Simulation summary

crystal  symmetry  case  functional  remark  result  experimental value
CsKS  F4̄3m, No. 216  -  MACE-MPA-0+D3(BJ) (machine-learned potential)  -  speed of sound (longitudinal, polycrystalline) 3.003 km/s; isotropic aggregate VS 1.393 km/s; Debye temperature (elastic) 137.5 K  -
Ti₃C₂N  P3̄m1, No. 164  -  hybrid DFT (HSE06)  -  electronic density of states near the Fermi level (within about 0.2 eV) 0.165 states/eV per atom; Hill shear modulus 227.0 GPa; Hill Young's modulus EH 539.5 GPa; elastic tensor component C11 595.1 GPa; elastic tensor component C12 139.5 GPa; elastic tensor component C13 132.0 GPa  -
Ga2Al2BAs5  R3m  -  DFT (PBEsol)  without LO-TO splitting  highest optical phonon frequency at Γ 626 1/cm  -
In3Al2P4Sb  Imm2  +1.6% uniaxial strain along [100], other dimensions held  hybrid DFT (HSE06)  -  calculated E_gap 1.2 eV  -
ordered Ba₀.₅Ca₀.₅  Fd3̄m, No. 227  -  DFT (PBEsol)  doubtful: two programs disagree under PBEsol  electron-phonon coupling strength λ 0.417  -
Sc3NiAl5  P-62m  on the lattice of La3NiAl5  DFT (PBEsol)  -  electronic density of states near the Fermi level (within about 0.2 eV) 0.454 states/eV per atom  -
MnFe₂Al₃  P4/mmm, No. 123  -  PBEsol+DMFT  -  maximum PM-phase persistent d-shell moment 2.132 μ_B; max. d-shell μ_inst 2.661 μ_B  -
AlGaSb₂O₈  P2, No. 3  +1% biaxial (001) strain at constant perpendicular cell length  DFT (PBEsol)  -  static εr 13  -
V₂Sn  I4/mmm, No. 139  6 GPa  r²SCAN-L  -  electronic density of states near the Fermi level (within about 0.2 eV) 0.664 states/eV per atom; avg. Fermi velocity vF 3.211 10⁵ m/s  -
NaLiBe2P2  P-3m1  -  DFT (LDA)  -  calculated minimum direct band gap 1.933 eV  -
CuRh2Al4  Cmmm  -  rSCAN  -  electronic density of states near the Fermi level (within about 0.2 eV) 0.354 states/eV per atom  -
Ga₃AlPSb₃  R3m, No. 160  -  MACE-MPA-0 (machine-learned potential)  -  heat of formation -0.2 eV/atom  -
gamma-InSe  R3m  -  vdW-DF2  -  volume 34 Å³ per atom  -
niobium monosulfide (NbS)  P6̄m2, No. 187  +2% (101̄0) biaxial strain  rev-vdW-DF2  -  volume 16 Å³ per atom  unstrained NbS (P-6m2): volume = 15.55 Å³/atom (diffraction)
Na₂BeGeSe₃S  P1, No. 1  -0.75% (001) biaxial strain  hybrid DFT (HSE06)  -  calculated minimum direct band gap 3.276 eV  -
NbIrCo₄  F4̄3m, No. 216  -  HSEsol  -  volume 12 Å³ per atom  -
Ga2AlNAs2  I-4m2  -  SOGGA11  -  Hill shear modulus 40.19 GPa; Hill Young's modulus EH 105.9 GPa; elastic tensor component C11 165.6 GPa; elastic tensor component C12 53.74 GPa; elastic tensor component C13 76.47 GPa; elastic tensor component C33 126.0 GPa  -
AgIr7  P4/mmm  -  DFT (LDA)  -  electronic density of states near the Fermi level (within about 0.2 eV) 0.870 states/eV per atom  -
Zn₂InAl₂  I4/mmm, No. 139  -  DFT (r2SCAN)  -  volume 18 Å³ per atom  -
ZrOsSi  P6̄2m, No. 189  -  DFT (r2SCAN)  -  volume 16 Å³ per atom  -
KAgF₆  R3̄m, No. 166  6 GPa  DFT (r2SCAN)  -  static εr 5  -
ordered Ba₀.₅Ca₀.₅As  P6̄m2, No. 187  under uniaxial strain of +1% in the [11̄00] direction  optB88-vdW  -  strain energy per atom 0.544 meV atom⁻¹; uniaxial stress σ (positive in tension) 0.557 GPa  -
TiMo₅Sb₂  P4̄m2, No. 115  -  r²SCAN+SOC  -  electronic density of states near the Fermi level (within about 0.2 eV) 0.533 states/eV per atom  -
BaSrCrTaO₆  F4̄3m, No. 216  8 GPa  hybrid DFT (HSE06)  not the ground state  calculated E_gap 3.6 eV  -